SnSi4C5 [I-4m2] | r2SCAN (remark: doubtful) | direction-averaged hole mass mh (harmonic mean) 0.517 m0
Ca4CoCuAg2N2 [I4/mmm], in the Sr4CoCuAg2N2 lattice | PBEsol | electronic DOS in a window of about ±0.2 eV centered on the Fermi energy 0.539 states/eV per atom | spin polarization near the Fermi level -14.56 % | highest spin moment of any atom 0.921 μB
CaYAg2Ga4 [Amm2] | r2SCAN+SOC | ΔEf -0.48 eV per atom
Mg5S4Se [I4/mmm] | PET-OMAD-S (machine-learned potential) (remark: without LO-TO splitting) | top zone-centre optical mode 338 cm^-1
BaCaF4 [I41/amd] | r2SCAN | frequency of the lowest Γ-point optical mode (negative values denote imaginary frequencies) 66.50 cm^-1
ordered BiSBr0.5I0.5 [Pmm2] | HSE06+D3 | computed Eg (direct) 2.215 eV
Fr2SeS2 [Cmc2_1] | PBEsol | me* 0.57 m0
ordered PtAs0.5P1.5 [P2_1] | LAK | me* 0.19 m0
ordered SrSn2Sb1.5As0.5 [Cm] | PBEsol | atomic volume 30.4 Å³ per atom
LiCd2GaTe4 [I-42m] | optB88-vdW | me* 0.12 m0
Nb6WAl [Pm-3] | HSE06 | electronic DOS in a window of about ±0.2 eV centered on the Fermi energy 0.660 states/eV per atom
SrCO3 [R3m], uniaxial strain ∥ [1-100]: +2% | PBEsol (remark: without LO-TO splitting) | top zone-centre optical mode 1427 cm^-1 [experiment: unstrained SrCO3 (Pnma): highest zone-centre phonon 1546 cm⁻¹ (298 K, Raman spectroscopy)]
VZr2 [P6/mmm] | PBEsol | ΔEf 0.28 eV per atom
face-centered cubic Au, biaxial ε∥ = +1.5%, (111) plane | EAM (force field) | elastic strain energy 4.126 meV/atom | mean in-plane stress (negative in compression) 2.491 GPa
Mg2ZrO4 [C2/m] | mBJ (remark: doubtful) | me* 2.08 m0
VPd7 [I4/mmm] | HISS | frequency of the lowest Γ-point optical mode (negative values denote imaginary frequencies) 88.75 cm^-1
FeCo5 [P-62m] | mBEEF | computed bandgap 0.00 eV
TiNbWAl [I4/mmm] | PBEsol | ΔEf -0.22 eV per atom
Cd3SeTe2 [P-3m1] | CHGNet 0.3.0 (machine-learned potential) | atomic volume 27.2 Å³ per atom
CaAl3Au4 [P4/mmm] | PBEsol (remark: without LO-TO splitting) | top zone-centre optical mode 268 cm^-1
Y4AgAl3 [I4/mmm] | PET-OMat-S (machine-learned potential) | B0 63 GPa
Cu6MgAl [P-6m2], on the lattice of Cu6ZnAl | r2SCAN | phonon-limited in-plane resistivity ρab at 300 K 5.564 uOhm cm | ρph(300 K) along c 3.515 uOhm cm | e-ph coupling constant 0.232 | mean free path of electrons at 300 K 21.91 nm
Y3Sc2InN6 [P2/m] | vdW-DF2 (remark: doubtful: it includes the strain energy of another functional's geometry) | ΔEf -1.45 eV per atom
NbFe4Au [F-43m] | HSE06 | magnetic moment 1.67 μB/atom